Computed values

- In2SeS (R3m, No. 160), 2D slab, 3 monolayers: PBE+D3(BJ) calculated smallest direct gap 0.970 eV
- Al3BiAsSb(11-20) surface (P3m1, No. 156), 8.6 Å slab: HSE calculated smallest direct gap 1.667 eV
- gallium antimonide(110) surface, 6.6 Å slab: PBE+D3(BJ) (remark: doubtful: the gap is so narrow that the bands may be crossed or inverted) calculated smallest direct gap 0.518 eV; vs lab value: bulk GaSb (ZnS type, F-43m): band gap = 0.7 eV (298 K)
- Ge2SSe (P21/m): HSE06@PBE calculated smallest direct gap 1.720 eV; vs lab value: Ge2SSe (alloy, Pnma): smallest direct gap = 1.38 eV (polarised absorption and photoreflectance)
- InAlSe3(11-20) surface (R3c, No. 161), 10.0 Å slab: HSE06@PBE calculated smallest direct gap 1.642 eV
- Mg2SSe(110) surface (P4/mmm, No. 123), 13.3 Å slab: HSE06@PBE calculated smallest direct gap 3.244 eV
- titanium dioxide(010) surface (Pnma, No. 62), 3.8 Å slab: HSE calculated smallest direct gap 5.247 eV; vs lab value: bulk TiO2 (anatase, I41/amd): smallest direct gap = 3.5 eV
- Na2ClF (P4/mmm), (110) surface, 10.6 Å film: GGA-PBE calculated smallest direct gap 5.021 eV
- PbFBr (P4/nmm, No. 129): vdW-DF calculated smallest direct gap 2.608 eV
- cesium tin(IV) iodide double perovskite(111) surface, 13.9 Å slab: r²SCAN calculated smallest direct gap 0.710 eV
- SrMgO2(001) surface (Pnma, No. 62), 16.3 Å slab: PBE0@PBE calculated smallest direct gap 5.155 eV
- stannous fluoride(001) surface (P4_12_12, No. 92), 10.6 Å slab: HSE03 calculated smallest direct gap 4.118 eV